compound; symmetry; system; functional; remark; result; observed
Mn6Te5S; No. 146; +0.8% uniaxial strain along [11-20]; PET-OMat-S (machine-learned potential); -; "energy relative to the unstrained cell 0.238 meV/atom; uniaxial stress, positive in tension 0.444 GPa"; -
Ge6S2SeTe3; C2/m; -; DFT (r2SCAN); -; mean distance from the Ge site to its 6 nearest neighbours 2.863 Å; -
ZrIrGa5; No. 123; +2% biaxial strain in the (001) plane; DFT-LDA; -; density of states within about 0.2 eV of the Fermi level 0.419 states/eV per atom; -
URhSn5; No. 123; -; PBEsol+SOC; -; "density of states within about 0.2 eV of the Fermi level 1.159 states/eV per atom; largest spin moment on one atom 1.702 μB; largest orbital moment on one atom, in size 2.153 μB"; -
SrO2; Pnma; -; PET-OMat-S (machine-learned potential); -; volume 17.7 Å³/atom; SrO2 (I4/mmm): volume = 13.76 Å³/atom (diffraction)
Zr2Te; No. 63; -1.5% biaxial strain in the (010) plane; HSEsol+SOC; -; computed band gap 0.00 eV; -
Os4O5; No. 63; -; hybrid DFT (HSE06); -; volume 12.0 Å³/atom; -
TaPd7; No. 12; -; GFN1-xTB (tight binding); -; "shear modulus (Hill average) 47.27 GPa; Young's modulus (Hill average) 129.4 GPa; Poisson's ratio (Hill average) 0.368; longitudinal speed of sound in a polycrystal 4.226 km/s; transverse speed of sound in a polycrystal 1.930 km/s; elastic Debye temperature 261.8 K"; -
Pt5Cu7; No. 8; +1.5% biaxial strain in the (001) plane; DFT (PBEsol); -; volume 13.1 Å³/atom; -
CoCuSb; No. 216; -; DFT-LDA; -; formation energy 0.24 eV/atom; -
Tl6OSe2; No. 164; -; hybrid DFT (HSE06); -; "density 8.916 g/cm³; mean distance to the nearest neighbour 2.649 Å; lattice constant a 6.900 Å; lattice constant c 6.326 Å; mean distance from the Tl site to its first shell of neighbours 2.522 Å"; -
HfZrMoTiO8; No. 16; +0.8% uniaxial strain along [010]; hybrid DFT (HSE06); -; volume 10.6 Å³/atom; -
Sr4In5La; No. 123; -; MACE-MPA-0 (machine-learned potential); -; bulk modulus 28 GPa; -
MnCu2SO6; No. 146; -; mBEEF; -; largest spin moment on one atom 4.497 μB; -
C2H7N3S2; P-1; -; DFT-LDA; -; mean electron effective mass 1.60 m_e; -
Al5Te6; No. 12; -; DFT (PBEsol); -; bulk modulus 52 GPa; -
ordered ZrSiTe0.5Se0.25S0.25; No. 39; -; DFT (PBEsol); -; formation energy -1.04 eV/atom; -
MnIrZn4; No. 71; -; MACE-MPA-0 (machine-learned potential); not the ground state; volume 14.0 Å³/atom; -
Mg2AlBiO6; No. 146; -; DFT (r2SCAN); -; formation energy -2.37 eV/atom; -
Ta2O5; Pbam; +1% uniaxial strain along [100]; PET-OMAD-S+D3(BJ) (machine-learned potential); doubtful: it relaxed to a cell whose proportions differ from the given one's by over 8%; "energy relative to the unstrained cell 0.101 meV/atom; uniaxial stress, positive in tension 0.259 GPa"; -
TiVCu; No. 65; -; DFT (PBEsol); -; lowest optical phonon at the zone centre (negative if imaginary) 121.6 cm⁻¹; -
Pb7STe6; No. 12; -0.5% biaxial strain in the (001) plane; DFT (r2SCAN); -; "lattice constant a 15.07 Å; lattice constant b 4.546 Å; lattice constant c 13.72 Å; density 7.979 g/cm³; mean distance to the nearest neighbour 3.165 Å; shortest distance from S to its first shell of neighbours 3.062 Å"; -
MgIn2SeSTe2; No. 7; -; hybrid DFT (HSE06); -; "density 4.619 g/cm³; mean distance to the nearest neighbour 2.589 Å; lattice constant a 7.363 Å; lattice constant b 8.491 Å; lattice constant c 8.861 Å; β of the conventional cell 126.4 °"; -
Mn2Co3PtNi2; No. 25; -; DFT (r2SCAN); -; "density 10.23 g/cm³; mean distance to the nearest neighbour 2.521 Å; lattice constant a 3.451 Å; lattice constant b 5.290 Å; lattice constant c 5.325 Å; mean distance from the Mn site to its 12 nearest neighbours 2.585 Å"; -